As measured, Cd (P63/mmc) has a work function of 4.08 eV.
Q: What does PBEsol give for a (0001)-oriented hcp Cd surface (16.9 Å slab)?
A: The work function φ is 4.01 eV.

Task: estimate the MACE-MPA-0 (machine-learned potential) result for Al4ZrBaSi4 (P2/m, monoclinic).
Answer: bulk modulus B 71 GPa

In the lab, AlNdO3 (R-3c) shows a volume of 10.69 Å³/atom (diffraction).
Task: estimate the MACE-MPA-0 (machine-learned potential) result for AlNdO3 perovskite (R-3c, rhombohedral).
Answer: cell volume per atom 10.9 Å3/atom

Experiment gives Mg2SiO4 (Fd-3m) a formation enthalpy of -2133.2 kJ/mol, or -3.1585 eV/atom (γ (spinel), 298 K, assessed from calorimetry and phase equilibria).
Q: What does PBE+D3 give for Mg2SiO4 (Fd-3m, cubic)?
A: The formation energy from the elements is -2.85 eV atom⁻¹.

Q: What does PBEsol give for the (110) surface of β-brass (ZnCu) (Pm-3m, cubic) (8.2 Å slab) (remark: doubtful)?
A: The density of states within about 0.2 eV of the Fermi energy is 0.301 states/eV per atom.

Task: estimate the PBEsol result for Mn2RbKF6 (Fm-3m, cubic) (remark: not the ground state).
Answer: cell volume per atom 15.0 Å3/atom

Q: What does PBEsol give for a neutral Nb antisite on the Ta site in NbTa2C3 (P-3m1, trigonal) (24-site supercell)?
A: The average outward breathing displacement of the defect's nearest neighbours is 0.011 angstrom and the max. displacement of host atoms is 0.012 angstrom.

Q: What does PET-OMat-S+D3(BJ) (machine-learned potential) give for BiSbSeTe2 (R3m, rhombohedral)?
A: The cell volume per atom is 30.6 Å3/atom.

Task: estimate the PBEsol result for Pb2Ge5Si5 (P3m1).
Answer: density of states within about 0.4 eV of the Fermi energy 0.122 states/eV per atom

Task: estimate the MACE-MPA-0 (machine-learned potential) result for Ga3Al5Au4 (P-43m, cubic).
Answer: formation energy from the elements -0.35 eV atom⁻¹

As measured, KO3Br (R3m) has a volume of 16.95 Å³/atom (diffraction).
Q: What does r2SCAN give for KO3Br (R3m, rhombohedral)?
A: The cell volume per atom is 16.9 Å3/atom.

Q: What does HSE06@PBE give for a (001)-oriented Ge4Si surface (C2/m, monoclinic) (film thickness: 16.5 Å, termination: H)?
A: The CBM depth below vacuum is 3.49 eV.

Task: estimate the PET-OMat-S (machine-learned potential) result for SnCSi6 (R3m).
Answer: cell volume per atom 19.0 Å3/atom

Q: What does PBEsol give for SnSiC2 (P3m1) (remark: doubtful: it includes the strain energy of another functional's geometry)?
A: The formation energy from the elements is 0.41 eV atom⁻¹.

Task: estimate the r2SCAN result for a neutral Si vacancy defect (site 2 of 2) in Si3GeO8 (C2, monoclinic) (pure-element reservoirs, 48-atom supercell) (remark: doubtful: it includes the strain energy of another functional's geometry).
Answer: formation enthalpy 17.16 eV

Task: estimate the HSE06@PBE result for a (010)-oriented BiSeCl surface (Pnma, orthorhombic) (8.3 Å slab).
Answer: calculated band-gap energy 2.83 eV